Volume: theory against experiment

Er2Ni12As7 (P-6): calculated: r²SCAN 13.42 Å³/atom; PBE 13.73 Å³/atom | lab: 13.69 Å³/atom (diffraction)
PmPo (Fm-3m): calculated: HSE06 32.77 Å³/atom; PBEsol 32.4 Å³/atom; r²SCAN 33.8 Å³/atom | lab: 32.16 Å³/atom (diffraction)
BiSCl (Pnma): calculated: optB86b-vdW 26.81 Å³/atom; PBE 29.96 Å³/atom; r²SCAN 27.2 Å³/atom | lab: 25.33 Å³/atom (diffraction)
NdVO4 (I41/amd): calculated: LDA 13.94 Å³/atom; PBE0 14.47 Å³/atom; r²SCAN 14.54 Å³/atom | lab: 14.39 Å³/atom (diffraction)